DFT results

crystal, symmetry, system, theory, remark, computed band gap [eV], experimental value
Cr2WMoN4, Pmm2, "+1.5% biaxial strain in the (001) plane, other dimensions held", GGA-PBEsol, -, 0.00, -
Mn3Fe3Sn2, P-6m2, -3% biaxial strain in the (0001) plane, AM05, -, 0.00, -
wurtzite HgTe, P63mc, at 0.5 GPa, HSE06, -, 0.00, "HgTe (F-43m) at ambient pressure: band gap = 0 eV (a semimetal, at an unstated temperature)"
cubic MgTi₂O₄, -, pressure: 5 GPa, LDA, -, 0.00, -
BiSbSe₃, Cm, pressure: 3 GPa, r²SCAN+D3(BJ), doubtful: the gap is so narrow that the bands may be crossed or inverted, 0.11, -
ordered Sn₀.₃₁₂₅Ge₀.₄₃₇₅Si₀.₂₅, P3m1, +3% [11̄00]/[112̄0] shear strain, GGA-PBEsol, -, 0.00, -
ordered Hf₀.₅Zr₀.₅SiO₄, Immm, -, RPBE, -, 1.52, -
ordered CsPbCl₁.₅Br₁.₅, P4̄m2, ε_biax = +2% in the (001) plane, HSE06, -, 2.79, "unstrained CsPbCl1.5Br1.5 (alloy, Pnma): band gap = 2.6 eV (diffuse reflectance)"
GaB4N3As2, Cm, -, HSE06@PBE, -, 1.26, -
SnGe3Si2N8, Pm, +6.75% shear strain between [001] and [010], GGA-PBE, -, 2.38, -
double perovskite Ca₃WO₆, -, ε_biax = +1.6% in the (001) plane, mBJ, -, 4.06, "unstrained Ca3WO6 (P21/c): band gap = 3.6 eV (powder, diffuse reflectance)"
In₄GaAlP₆, Pm, -, r²SCAN+rVV10, -, 1.21, -